Computed values

Within PBE, TaNbAsP (space group P3m1) (sheared by +2.4% between the [11-20] and [0001] axes) (remark: doubtful) is found to have a mean magnitude of the group velocity on the Fermi surface of 2.902 10⁵ m/s.
Within PBE, In3GaSbAs3 (space group Pm) is found to have an average Sb-site bond length (4 nearest neighbors) of 2.802 Å.
delafossite CuTaN2 (space group R-3m) (-0.8% biaxial strain in the (10-10) plane) was studied in PET-OMAD-S (machine-learned potential), where its ΔE vs. the undeformed cell equals 1.522 meV atom⁻¹ and its avg. in-plane stress (+ = tension) equals -2.322 GPa.
InBN2 (space group Pmma) was studied in rev-vdW-DF2, where its density ρ equals 5.036 g cm⁻³, its mean nearest-neighbour (NN) spacing equals 1.608 Å, its lattice parameter a equals 6.394 Å, its unit cell dimension b equals 2.844 Å, its length of lattice vector c equals 5.571 Å and its average In-site bond length (3 nearest neighbors) equals 2.037 Å.
Within PBE, TiLuAl2O6 (space group P4/mmm) is found to have a formation energy of -2.70 eV per atom.
Sc3B5N8 (space group P3m1) was studied in PBE+D3(BJ), where its D(E) averaged from about 0.4 eV below to about 0.4 eV above E_F equals 0.307 states/eV per atom.
Within SevenNet-l3i5+D3(BJ) (machine-learned potential), ordered InSe0.75S0.25 (space group P3m1) (sheared by +6.75% between the [11-20] and [0001] axes) is found to have a ΔE vs. the undeformed cell of 2.325 meV atom⁻¹ and a shear stress τ of 0.144 GPa.
ordered GaTe0.5Se0.5 (space group R3m) was studied in r2SCAN+rVV10, where its calculated energy band gap equals 0.87 eV. As measured, GaTe0.5Se0.5 (alloy, monoclinic, C2/m) has a band gap of 1.8 eV (nanostructure, photoluminescence).
HfZr2TiSi4 (space group Pmm2) (at a pressure of 12 GPa) was studied in r2SCAN, where its D(E) averaged from about 0.2 eV below to about 0.2 eV above E_F equals 0.426 states/eV per atom.
InAlO3 (space group Pm-3m) (at a pressure of 8 GPa) was studied in LDA, where its D(E) averaged from about 0.2 eV below to about 0.2 eV above E_F equals 0.233 states/eV per atom.
Within PET-OMat-S (machine-learned potential), Ba2Zr2Pd3O8 (space group I4/mmm) (remark: without LO-TO splitting) is found to have a top zone-centre optical mode of 640 cm^-1.
Within PBE, InAlGa2N3P (space group Pm) ((001) biaxial strain, ε = -1%) is found to have a ΔE vs. the undeformed cell of 2.387 meV atom⁻¹ and an avg. in-plane stress (+ = tension) of -2.606 GPa.
rhombohedral WS2 was studied in GW (G0W0@PBEsol), where its calculated energy band gap equals 1.36 eV. In the lab, WS2 (R3m) shows an optical gap of 2.07 eV (3R).
Within PBEsol, SiAl6 (space group C2/m) (on the lattice of GaAl6) is found to have a mean nearest-neighbour (NN) spacing of 2.815 Å and an average Si-site bond length (12 nearest neighbors) of 2.825 Å.
Within HSE06@PBE, K2PdF6 (space group Fm-3m) is found to have a calculated energy band gap of 4.42 eV.
Within rVV10, Al2B4N5P (space group Cm) is found to have a V/N of 12.4 Å³ per atom.